Calculated properties

As substituting for Te (site 5 of 7) in Mg2CdHg4Te7 (space group Cm) (1 in 21) was studied in HSE06, where its calculated widest gap near the Fermi level equals 0.552 eV and its calculated gap between filled and empty levels equals 0.000 eV.

Within PBEsol0, chalcopyrite CuAlSe2 (space group I-42d) is found to have a calculated widest gap near the Fermi level of 2.854 eV and a calculated gap between filled and empty levels of 2.854 eV. Measurements on CuAlSe2 (I-42d) find a band gap of 2.7 eV (chalcopyrite, 298 K).

A neutral As vacancy (next to 3 Al and 1 Ga) in GaAl3PAs3 (space group P3m1) (32-atom cell) was studied in HSE06 (remark: doubtful), where its calculated widest gap near the Fermi level equals 0.708 eV, its net spin moment of the cell equals 0.500 μB and its largest spin moment on one atom equals 0.042 μB.

Hf₆Ti₆TeS₁₁Se₁₂ (space group P31m) was studied in HSE06+D3(BJ), where its calculated widest gap near the Fermi level equals 0.485 eV and its calculated gap between filled and empty levels equals 0.485 eV.

Within HSEsol, a neutral missing Se atom (VSe) (site 2 of 5) in Hf₄S₃Se₅ (space group Pm) (24-atom cell) (remark: doubtful: the moment doesn't fit the electron count, so bands are partly filled on this k-mesh) is found to have a calculated widest gap near the Fermi level of 0.423 eV, a calculated gap between filled and empty levels of 0.000 eV, a net spin moment of the cell of 1.5 μB and a largest spin moment on one atom of 0.208 μB.

Within HSE06, a neutral Pt vacancy in Sr2PtH4 (space group I4/mmm) (35-atom cell) is found to have a calculated widest gap near the Fermi level of 2.153 eV and a calculated gap between filled and empty levels of 2.153 eV.

A neutral Te-on-Ag antisite defect (TeAg) (site 2 of 2) in Rb₂Ag₂ZrSe₂Te₂ (space group C2) (36-atom cell) was studied in LDA (remark: doubtful: the moment doesn't fit the electron count, so bands are partly filled on this k-mesh), where its calculated widest gap near the Fermi level equals 1.083 eV and its calculated gap between filled and empty levels equals 0.000 eV.

Within TM, Rb substituting for K in perovskite KVF3 (space group Pm-3m) (1 in 8) (remark: not the ground state) is found to have a calculated widest gap near the Fermi level of 0.775 eV and a calculated gap between filled and empty levels of 0.775 eV.

A substitutional Br impurity at the I site (BrI) in BeAg₂I₄ (space group I-42m) (5% Br) was studied in r2SCAN, where its calculated widest gap near the Fermi level equals 2.953 eV and its calculated gap between filled and empty levels equals 2.953 eV.

Within rev-vdW-DF2, a neutral Sb vacancy (site 3 of 4) in Sb4SSe3Te2 (space group Cm) (30-atom cell) is found to have a calculated widest gap near the Fermi level of 0.266 eV and a calculated gap between filled and empty levels of 0.000 eV.

Within r2SCAN, Lu substituting for Sc in ScCrS3 (space group R-3) (1 in 6) is found to have a calculated widest gap near the Fermi level of 1.220 eV and a calculated gap between filled and empty levels of 1.220 eV.

A neutral missing N atom (VN) (next to 2 Mg, 2 Sc and 1 Sn) in MgSc₂SnN₄ (space group Pmm2) (32-atom cell) was studied in r²SCAN+D3(BJ)-ATM, where its calculated widest gap near the Fermi level equals 1.806 eV and its calculated gap between filled and empty levels equals 0.000 eV.

A neutral missing Sr atom (VSr) in SrAl₂As₂ (space group R-3m) (35-atom cell) was studied in HSE06, where its calculated widest gap near the Fermi level equals 0.520 eV and its calculated gap between filled and empty levels equals 0.000 eV.

Within HSE06+D3(BJ), a substitutional Cl impurity at the S site (ClS) (site 3 of 3) in W₂S₃Se (space group Imm2) (1 in 12) is found to have a calculated widest gap near the Fermi level of 0.739 eV and a calculated gap between filled and empty levels of 0.000 eV.

Sr₂ZnO₃ (space group Pnma) was studied in WC, where its calculated widest gap near the Fermi level equals 2.619 eV and its calculated gap between filled and empty levels equals 2.619 eV.

Within HSEsol, S substituting for Se in BaSrSe2O6 (space group R-3) (1 in 8) is found to have a calculated widest gap near the Fermi level of 5.484 eV and a calculated gap between filled and empty levels of 5.484 eV.

A substitutional Sb impurity at the Te site (SbTe) in Ba₂AgCuTe₂F₂ (space group P-4m2) (1 in 8) was studied in r²SCAN+SOC, where its calculated widest gap near the Fermi level equals 1.429 eV and its calculated gap between filled and empty levels equals 0.000 eV.

Within BEEF-vdW, ScAgSe₂ (space group P-42₁m) is found to have a calculated widest gap near the Fermi level of 0.659 eV and a calculated gap between filled and empty levels of 0.659 eV.

Within r²SCAN+rVV10, a substitutional As impurity at the Al site (AsAl) in Sr₂AlNbO₆ (space group Fm-3m) (1 in 4) is found to have a calculated widest gap near the Fermi level of 1.391 eV and a calculated gap between filled and empty levels of 1.391 eV.

Within LDA, GaS (space group R-3m) is found to have a calculated widest gap near the Fermi level of 1.427 eV and a calculated gap between filled and empty levels of 1.427 eV. Measurements on GaS (3-layer polytype, R-3m) find a band gap of 2.55 eV (film, room-temperature photoluminescence).

TiS₃ (space group P2₁/m) was studied in HSEsol, where its calculated widest gap near the Fermi level equals 1.022 eV and its calculated gap between filled and empty levels equals 1.022 eV. Experiment gives it a band gap of 1.3 eV.

Within HSE06, a neutral missing H atom (VH) (4-fold site) in BaCa₂Ti₂H₁₄ (space group I4/mmm) (38-atom cell) is found to have a calculated widest gap near the Fermi level of 1.920 eV, a calculated gap between filled and empty levels of 0.690 eV, a net spin moment of the cell of 1 μB and a largest spin moment on one atom of 0.238 μB.

Rb₂Ti₆O₁₃ (space group C2/m) was studied in HSE06, where its calculated widest gap near the Fermi level equals 4.409 eV and its calculated gap between filled and empty levels equals 4.409 eV.

Within HSE06, a substitutional Hf impurity at the Al site (HfAl) in monoclinic AlNbO₄ (12.5% Hf) is found to have a calculated widest gap near the Fermi level of 4.800 eV and a calculated gap between filled and empty levels of 0.000 eV.